Computed values

formula	symmetry	case	experiment	theory	remark	calculated least direct gap [eV]
Pb4(BO3)2(SO4)	P21/c, No. 14	geometry optimized with r2SCAN	band gap = 4.03 eV (monoclinic)	G0W0@HSE06	-	5.50
CsYHgSe3	Cmcm, No. 63	r2SCAN+rVV10 optimized structure	band gap = 2.54 eV (single crystal, (001) face, single-crystal optical absorption)	LC-ωPBE	-	6.89
paraelectric CsH2PO4	-	-	-	optB86b-vdW	-	5.46
Ba2BiInS5	Cmc21	on the r2SCAN+rVV10 structure	-	PBE0	-	3.43
NaBaP3O9	P212121, No. 19	-	-	HSE06+D3	-	7.63
Ba2InSbSe5	Cmc21, No. 36	r2SCAN+rVV10 optimized structure	-	QSGW	-	2.63
Rb3Ti3O(PO4)3(P2O7)	Pca21, No. 29	geometry optimized with r2SCAN	band gap = 3.54 eV (orthorhombic, UV-Vis diffuse reflectance)	B3LYP	-	4.65
SrB6	Pm-3m	-	band gap = 1.15 eV (cubic hexaboride, single crystal, ARPES)	r2SCANh	-	0.45
B2 CsBr	-	-	band gap = 7.3 eV	HSE06+D3	-	5.86
Sm2O3	C2/m, No. 12	geometry optimized with r2SCAN	Sm2O3 (B-form, C2/m): optical gap = 5.04 eV (film, 298 K, UV absorption edge)	DD-RSH-CAM	4f levels left out	6.63
BiO(IO3)	Pca21, No. 29	r2SCAN+rVV10 optimized structure	-	an optimally tuned hybrid with spin-orbit coupling	-	3.94
pyrite FeS2	Pa-3	-	-	r2SCANh	-	2.18